How well do first-principles methods describe CoNbTe2 (Cmce)?

### Volume
| source | value | notes |
|---|---|---|
| r2SCAN+D3(BJ) | 22.1 Å³/atom | calculated |
| rVV10 | 23.15 Å³/atom | calculated |
| r2SCAN+rVV10 | 22.7 Å³/atom | calculated |
| DFT-PBE | 24.02 Å³/atom | calculated |
| DFT-r2SCAN | 23.87 Å³/atom | calculated |
| measured | 22.05 Å³/atom | diffraction |